Calculated properties

trigonal Cu₂ThP₂ [P-3m1, trigonal], temperature: 300
functional: Boltzmann equation in r2SCAN
average κL at 300 K (BTE, r2SCAN): 9.03 W/m-K
relative coherence contribution to the lattice thermal conductivity at 300 K (BTE, r2SCAN): 1 %

Sc2CSb [P63/mmc]
functional: PBEsol, harmonic
lowest non-acoustic phonon frequency at Γ using the PBEsol functional (negative values denote imaginary modes): 60 cm⁻¹
PBEsol wavenumber of the highest mode at q = 0 with no LO-TO correction: 539 cm⁻¹
PBEsol-calculated frequency of the lowest-lying cell-doubling phonon (negative for an unstable mode): 38 cm⁻¹
largest imaginary phonon frequency from PBEsol (shown as negative, 0 if none): 0 cm⁻¹
highest phonon frequency calculated with PBEsol: 572 cm⁻¹
⟨ωph⟩ from PBEsol: 268 cm⁻¹

triclinic Sc₁₆O₂₁ [P-1, triclinic], no spin
functional: DFT-r2SCAN
ΔHf: -3.6 eV atom⁻¹

orthorhombic GaRbO₂ [Pbca, orthorhombic]
functional: HSE06, on the structure from r2SCAN, of the electrons alone, at long wavelengths
n_HSE06: 1.712
birefringence at the HSE06 level: 0.006

Rb2BaTa2O7 [I4/mmm]
functional: DFT-HSE06
computed Eg (direct): 3.94 eV
computed Eg^SOC: 3.58 eV

tetragonal SnIrMg [P4/nmm, tetragonal]
functional: DFT-r2SCAN
mean atomic volume: 20 A^3/atom

α-Zr₂N₂S
functional: DFT-r2SCAN
crystallographic density Dx: 5.52 g/cm3
ΔE vs. competing phases: 11 meV/atom
cohesive energy per atom: 6.75 eV atom⁻¹

rhombohedral CuBa₂O₂F [R-3m, rhombohedral]
functional: DFT-r2SCAN
ΔHf: -2.6 eV atom⁻¹

alpha-ZrNI [Pmmn, orthorhombic]
functional: r2SCAN+D4
exfoliation energy (E_exf): 10.8 meV/Å^2

tetragonal Al₂ZnGeN₄ [I-4, tetragonal], element: Ge
functional: r2SCAN+rVV10, harmonic
r2SCAN+vdW rms vibrational amplitude of Ge per Cartesian direction at 298 K: 0.052 angstrom

Ba2Sr2Tl [I4/mmm], wavelength: 555, thickness: 10
functional: DFT-PBEsol
minimum ħω_p over polarizations: 1.26 eV
plasma frequency anisotropy ωp,mid/ωp,max along the principal axes: 1
optical reflectivity at a wavelength of 555 nm: 56 %
localised surface plasmon Q factor (−ε1/ε2) for 555 nm light: 0.57
L*: 79
a* (+ red, − green): 3

orthorhombic Ce₃B₂N₄ [Immm, orthorhombic]
functional: DFT-r2SCAN
mean atomic volume: 13 A^3/atom
experiment: volume = 13.40 Å³/atom (diffraction)